First-principles data

## δ′-NbN in P63/mmc
r²SCAN results
volume: 10.7 Å³ per atom
lab value: volume = 10.55 Å³/atom (diffraction)

## Ge3Te2Se in P-3m1
r²SCAN+rVV10 results
volume: 24.6 Å³ per atom

## Bi3SbS6 in C2/m
r²SCAN+D4 results
volume: 26.8 Å³ per atom

## Rb3ReO5 in P2_12_12_1
r²SCAN results
volume: 23.5 Å³ per atom

## Li3Zr4Ni4In3Pb in R3m
HSE06 results
volume: 16.5 Å³ per atom

## PdAu3H in P4/nmm
r²SCAN results
volume: 14.3 Å³ per atom

## Mg2TiO3 in P-3m1
r²SCAN results
volume: 9.5 Å³ per atom

## Tl2Cd3Te4 in Ibam
r²SCAN results
volume: 35.0 Å³ per atom

## CaSi10C10 in P3m1, spin-restricted
HSE06 results
volume: 10.8 Å³ per atom

## La2AgSi3 in P-6m2
LDA results
volume: 21.4 Å³ per atom

## CdSb2Te4 in R-3m
r²SCAN+rVV10 results
volume: 31.4 Å³ per atom

## Cu2Be13Te14 in Pm
r²SCAN results
volume: 22.4 Å³ per atom

## Ti2PoO6 in P-1
HSE06 results
volume: 12.3 Å³ per atom

## Na2SnS3 in C2/m
r²SCAN+rVV10 results
volume: 20.9 Å³ per atom

## Rb2Ni2Cr3O12 in P2_13
r²SCAN+U results
volume: 14.4 Å³ per atom

## Ra2BaCoO4(O2) in P-1
r²SCAN+U results
volume: 18.6 Å³ per atom

## MgBeC in R3m
vdW-DF3-opt2 results
volume: 10.5 Å³ per atom

## Gd2Y2O4TeF2 in I4/mmm
HSE06 results
volume: 16.4 Å³ per atom

## TaW2Si6 in I4/mmm
r²SCAN results
volume: 13.8 Å³ per atom

## SrSc4O6 in Cmcm
r²SCANh results
volume: 12.0 Å³ per atom

## SrCu2O4 in Fmmm
r²SCAN+U results
volume: 13.9 Å³ per atom

## TlSn4 in P-3m1
r²SCAN results
volume: 34.4 Å³ per atom

## Pb7Sb2F20 in C2/m
r²SCAN+rVV10 results
volume: 16.1 Å³ per atom

## W2O3 in R-3c
r²SCAN+U results
volume: 12.4 Å³ per atom

## Cs2LiTaO4 in Pm-3n
PBE0 results
volume: 26.5 Å³ per atom

## Zr2ON2 in Ibca
r²SCAN results
volume: 13.0 Å³ per atom

## Sr2Pb in Cmce
r²SCAN results
volume: 38.4 Å³ per atom
lab value: Sr2Pb (Pnma): volume = 38.47 Å³/atom (diffraction)

## CuCdMnPtO6 in Pmma
r²SCAN+rVV10 results
volume: 10.7 Å³ per atom

## Al2GeO5 in Pnnm
r²SCAN results
volume: 11.3 Å³ per atom

## Zn2ZrMo4N8 in P2/c
r²SCAN results
volume: 10.5 Å³ per atom

## Ti3BeB5 in P-62m
r²SCAN results
volume: 8.9 Å³ per atom

## Ba2Ca3Cu4HgO10 in P4/mmm
r²SCAN+U results
volume: 14.3 Å³ per atom